Within DFT (PBE), Ti3InN4 (#221) (remark: doubtful: it includes the strain energy of another functional's geometry) is found to have a formation energy from the elements of -0.96 eV/atom.
Within PET-OMat-S (machine-learned potential), HfVCSi (P4/mmm) (on the lattice of HfZrCSi) is found to have a lowest Γ-point phonon frequency excluding acoustic modes (imaginary reported as negative) of -284.3 cm^-1.
Within DFT (PBEsol), rock-salt NaCl (at 8 GPa) is found to have a conduction-band effective mass of 0.37 m₀.
L12 YPt3 (Pm-3m) was studied in optB88-vdW, where its atomic volume equals 17.6 Å³ per atom. Experimentally, it has a volume of 16.93 Å³/atom (diffraction).